Simulation summary

compound, space group, case, method, remark, result, measured
orthorhombic ordered Ba0.5Sr0.5ZrO3, #25, -, MACE-MPA-0 (machine-learned potential), -, volume per atom 15 Å³ per atom, -
monoclinic ordered PdNiGe0.5Si1.5, #6, -, DFT (r2SCAN), -, density of states N(E) averaged over approximately E_F ± 0.2 eV 0.284 states/eV per atom, -
niobium diselenide (NbSe2), -, "nanosheet, biaxial strain ε_∥ = -1.2%", SevenNet-0 (machine-learned potential), -, E_strained − E_unstrained 3.158 meV/atom; average in-plane stress (tensile positive) -1.198 N/m, -
GST124 (GeSb2Te4), -, nanosheet, PBEsol+SOC, doubtful, work function 4.4 eV, -
tetragonal bismuth oxytelluride (Bi2O2Te), #139, -, PBE+D3(BJ), -, elastic constant C33 101.5 GPa; elastic constant C44 34.00 GPa; Poisson's ratio (Hill) 0.281; isotropic aggregate V_P 3.717 km/s; shear sound speed (polycrystalline) 2.050 km/s; elastic-constant Debye temperature T_D 248.8 K, -
monoclinic TiSiN2O, #4, -, DFT-PBE, -, computed bandgap 2.4 eV, -
hexagonal IrRhCu6, #187, -, PET-OMat-S (machine-learned potential), without LO-TO splitting, maximum zone-center phonon frequency (no LO-TO splitting) 244 cm-1, -
CSi7, Cm, -1.5% biaxial strain in the (001) plane, GFN1-xTB (tight binding), -, volume per atom 19 Å³ per atom, -
S, P3121, +2.25% biaxial strain in the (0001) plane, revPBE+D3, -, E_strained − E_unstrained 1.668 meV/atom; average in-plane stress (tensile positive) 0.432 GPa, -
Li3Al2, R-3m, -, r2SCAN+D3(BJ), -, density of states N(E) averaged over approximately E_F ± 0.2 eV 0.182 states/eV per atom, -
orthorhombic MnFe2CoPt8, #25, -, MACE-MPA-0 (machine-learned potential), -, formation enthalpy -0.2 eV per atom, -
monoclinic Ti2V2Si3Pd, #6, -, DFT-PBEsol, -, density of states N(E) averaged over approximately E_F ± 0.2 eV 0.745 states/eV per atom, -
hexagonal Ba2CuSe3, #174, -, SevenNet-0 (machine-learned potential), -, formation enthalpy -1.2 eV per atom, -
trigonal ordered ZnS0.5Se0.5, #156, +2% [11-20] uniaxial strain, DFT-PBE, -, average lateral strain -0.570 %, -
cubic TiW2Al, #225, -, DFT (r2SCAN), -, density of states N(E) averaged over approximately E_F ± 0.2 eV 1.393 states/eV per atom; average v_F 2.936 10⁵ m/s, -
rhombohedral tungsten disulfide, -, -, r2SCAN+D3(BJ), -, volume per atom 18 Å³ per atom, volume 17.74 Å³/atom (diffraction)